{"formula": "magnesium titanium tin oxide Mg4TiSnO8", "sg": "No. 216", "case": "on the lattice of Mg4SnSiO8", "xc": "HSEsol", "calculated smallest direct gap [eV]": 4.955}
{"formula": "cubic antiperovskite Ca3NSb", "xc": "PBE0@PBE", "calculated smallest direct gap [eV]": 1.976}
{"formula": "calcium magnesium antimonide CaMg2Sb2", "sg": "No. 164", "case": "+1.5% biaxial strain in the (0001) plane, other dimensions held", "xc": "DFT-PBEsol", "calculated smallest direct gap [eV]": 1.145}
{"formula": "gallium scandium oxide Ga3ScO6", "sg": "No. 146", "xc": "DFT-PBEsol", "calculated smallest direct gap [eV]": 3.448}
{"formula": "ordered Ge0.75Sn0.25", "sg": "No. 164", "case": "+1.6% biaxial strain in the (0001) plane", "xc": "PBE0", "remark": "doubtful: the step to a band edge, which was taken from another method's bands, may not hold here", "calculated smallest direct gap [eV]": 0.620}
{"formula": "15R-silicon carbide", "measured": "SiC (3C, F-43m): smallest direct gap 6.0 eV (298 K)", "xc": "DFT-HSE06", "calculated smallest direct gap [eV]": 4.312}
{"formula": "CsPbClBr2", "sg": "P4/mmm", "case": "-1.5% uniaxial strain along [100]", "measured": "unstrained CsPbClBr2 (alloy, Pnma): band gap 2.59 eV", "xc": "DFT-PBE", "calculated smallest direct gap [eV]": 1.615}
{"formula": "ordered W0.5Mo0.5Te2", "sg": "No. 51", "case": "-1% uniaxial strain along [001]", "xc": "DFT (LDA)", "calculated smallest direct gap [eV]": 0.814}
{"formula": "lead titanium tin oxide Pb2TiSnO6", "sg": "No. 123", "case": "on the lattice of Ba2TiSnO6", "xc": "LAK", "calculated smallest direct gap [eV]": 2.687}
{"formula": "yttrium indium aluminum nitride Y2InAl2N5", "sg": "No. 160", "xc": "DFT-PBEsol", "calculated smallest direct gap [eV]": 1.252}
{"formula": "LaLuAl2O6", "sg": "I-42m", "xc": "DFT-PBE", "calculated smallest direct gap [eV]": 3.882}
{"formula": "indium gallium aluminum arsenide InGaAlAs3", "sg": "No. 156", "xc": "PBE0", "calculated smallest direct gap [eV]": 1.664}
{"formula": "lanthanum indium scandium oxide LaInSc2O6", "sg": "No. 146", "xc": "DFT-HSE06", "calculated smallest direct gap [eV]": 4.802}
{"formula": "alpha-cristobalite silica", "case": "-1% uniaxial strain along [001]", "measured": "unstrained SiO2 (P42/mnm): optical gap 8.75 eV (single crystal, 290 K, optical absorption threshold)", "xc": "DFT-PBE", "calculated smallest direct gap [eV]": 5.511}
{"formula": "Ge1 Sb2 Se2 Te2", "sg": "No. 160", "xc": "DFT-HSE06", "remark": "doubtful: the k-points may have missed a band edge, or a crossing of bands", "calculated smallest direct gap [eV]": 0.400}
{"formula": "chalcopyrite copper aluminum diselenide", "measured": "band gap 2.7 eV (chalcopyrite, 298 K)", "xc": "B3LYP", "calculated smallest direct gap [eV]": 2.441}
{"formula": "ordered Mg0.2Zn0.8O", "sg": "No. 8", "measured": "Mg0.2Zn0.8O (alloy, Fm-3m): smallest direct gap 4.73 eV (film, abstract says band gap)", "xc": "HSE06@PBE", "calculated smallest direct gap [eV]": 2.783}
{"formula": "Cl2 I1 K3", "sg": "No. 187", "case": "at 2 GPa", "xc": "GW (G0W0@LDA)", "calculated smallest direct gap [eV]": 5.609}
{"formula": "ordered Sc0.5Ga0.5N", "sg": "No. 59", "xc": "DFT-PBEsol", "calculated smallest direct gap [eV]": 1.458}
{"formula": "8H-zinc sulfide", "sg": "No. 186", "case": "+2.4% biaxial strain in the (0001) plane", "measured": "unstrained ZnS (8H, P63mc): band gap 3.83 eV", "xc": "HSE06@PBE", "calculated smallest direct gap [eV]": 3.032}
{"formula": "lead hafnium titanium oxide Pb2HfTiO6", "sg": "No. 107", "xc": "DFT-PBEsol", "calculated smallest direct gap [eV]": 2.656}
{"formula": "potassium lanthanum tin oxide KLaSn2O6", "sg": "No. 123", "case": "+0.5% biaxial strain in the (110) plane", "xc": "HSE06@PBE", "calculated smallest direct gap [eV]": 3.987}
{"formula": "Mg1 Pb4 Se3 Te2", "sg": "No. 8", "xc": "mBJ", "calculated smallest direct gap [eV]": 1.387}
{"formula": "Mo1 Se2 Te2 W1", "sg": "No. 187", "case": "-0.75% biaxial strain in the (0001) plane", "xc": "B3PW91", "calculated smallest direct gap [eV]": 1.247}